Within HSE06 hybrid DFT, K2(SH)(SeH) (space group Pm) is found to have an average volume per atom of 25.2 Å³ per atom. Within r2SCAN meta-GGA, Li9N2Br3 (space group R-3c) is found to have a net magnetic moment μ of 0.00 μB per atom. Within DFT (PBEsol), TiRhAs (space group Pnma) (compare: structure) is found to have a PBEsol equilibrium volume of 14.66 Å³ per atom and a PBEsol formation enthalpy ΔH_f at 0 K of -0.942 eV/atom. Experimentally, it has a volume of 14.88 Å³/atom (diffraction). Pb2CdS3 (space group P-3m1) was studied in DD-r²SCANH with spin-orbit coupling, where its E_g^dir − E_g (DD-r2SCANH) equals 0.01 eV. Within r²SCAN+rVV10, Ni2Zr25Br48 (space group R3m) is found to have a formation energy from the elements of -1.40 eV/atom. a Sr3LaAs2Te(100) slab (space group C2) was studied in PET-MAD, on structures that it relaxed and DFT didn't (remark: on (100), N next to La and Sr, H to Sr), where its activation energy for NH3* dissociation (ML potential energies and geometries) equals 0.72 eV, its transition-state energy E_TS for dissociative adsorption of NH3 (ML force field for both relaxation and energies) equals -0.27 eV and its MLIP energy of adjacent coadsorbed NH3 fragments (MLIP-relaxed structures) equals -2.84 eV. Within r2SCAN meta-GGA, In17NbMo2TcO36 (space group P1) is found to have a G of 65 GPa and an elastic modulus (E) of 173 GPa. K2NiTe2 (space group Immm) was studied in the study of doping limits (r²SCAN+rVV10, against HSE06's band edges), where its p-type pinning energy relative to the VBM equals -0.83 eV and its n-type doping limit (E_CBM − E_F) equals 0.33 eV. CuInTe2 (space group I-42d) was studied in HSEsol, where its average volume per atom equals 29.4 Å³ per atom. In the lab, CuInTe2 (I-42d) shows a volume of 29.33 Å³/atom (diffraction). Zr3Ni5Pd4 (space group C2/m) was studied in r2SCAN meta-GGA, where its net magnetic moment μ equals 0.00 μB per atom. NiAgAl2 (space group Fm-3m) was studied in r2SCAN meta-GGA, where its bulk modulus equals 143 GPa. Lu5MgAl5SiO18 (space group P21) was studied in r2SCAN meta-GGA, where its formation energy from the elements equals -3.48 eV/atom. Within the study of doping limits (r²SCAN+rVV10, against HSE06's band edges), AgAu2In3O6 (space group C2/m) is found to have an n-type doping limit (E_CBM − E_F) of -0.07 eV. Within r2SCAN meta-GGA, hollandite TiO2 (space group I4/m) is found to have a net magnetic moment μ of 0.00 μB per atom. LiAgCdSiS4 (space group I-4) was studied in r²SCAN+rVV10, where its G equals 18 GPa and its elastic modulus (E) equals 48 GPa. Within r2SCAN meta-GGA, BaAs (space group P-62m) is found to have a density of 4.85 g cm⁻³, a ΔE vs. competing phases of -11 meV per atom and a cohesive energy per atom of 3.75 eV/atom. The H interstitial in GeSi8C9 (space group P3m1) was studied in r²SCAN+rVV10, against HSE06's band edges, where its donor ionization energy equals 1.31 eV, its defect acceptor level above the valence band edge equals 1.33 eV and its min(E_T − E_V, E_C − E_T) for the deepest defect level equals 1.31 eV. Within HSE06 hybrid DFT, CdSb2O6 (space group P-31m) is found to have a calculated smallest direct band-gap energy E_g,dir of 3.85 eV and a calculated electronic band gap E_g with SOC included of 3.53 eV. When it is measured, the optical gap is 3.48 eV (at an unstated temperature, from a diffuse-reflectance Tauc plot, on a powder). Within r2SCAN meta-GGA, PmScO3 (space group Pnma) is found to have an average volume per atom of 12.8 Å³ per atom. Within r²SCAN+rVV10, RbK3AcBi3S8 (space group R32) is found to have a bulk modulus of 34 GPa. Within r2SCAN meta-GGA, LiSi2P3 (space group Cmc21) is found to have a G of 39 GPa and an elastic modulus (E) of 99 GPa. Within r2SCAN meta-GGA, GaCr(BO3)2 (space group R-3) is found to have an average volume per atom of 8.6 Å³ per atom. GeWO4 (space group C2/m) was studied in HSE06 hybrid DFT, where its calculated E_g equals 1.08 eV. Within r2SCAN meta-GGA, TiVO4 (space group Cmmm) is found to have a formation energy from the elements of -2.94 eV/atom. VOs (space group Pm-3m) was studied in r2SCAN meta-GGA, where its average volume per atom equals 13.6 Å³ per atom. Within HSE06 hybrid DFT, Cd6SnO8 (space group Fm-3m) is found to have a net magnetic moment μ of 0.00 μB per atom. Cu3Ge (space group P63/mmc) was studied in r2SCAN meta-GGA, where its bulk modulus equals 145 GPa. Within r²SCAN+U, a Ni3(BO3)2(101) slab (space group Pnnm) (on: cation) is found to have a ΔE_ads(H2O) at a metal/metalloid cation site of -0.99 eV, a ΔE_ads(NH3) at a metal/metalloid cation site of -1.14 eV and a relative energy of adsorption ΔE_ad(H2O) − ΔE_ad(NH3) at a surface metal or metalloid ion of 0.15 eV. La5YSc3Al6HfO23N (space group C2) was studied in HSE06 hybrid DFT, where its formation energy from the elements equals -3.42 eV/atom. a GeS2(110) slab (space group I-4) was studied in r²SCAN+rVV10, where its surface formation energy equals 0.32 J m⁻². Within r2SCAN meta-GGA, CsLuAu2Sb2 (space group P63/mmc) is found to have a G of 18 GPa and an elastic modulus (E) of 47 GPa. Within r2SCAN meta-GGA, KAc3GeTe3 (space group I4132) is found to have a high-frequency dielectric constant ε_∞ (r2SCAN) of 9.24.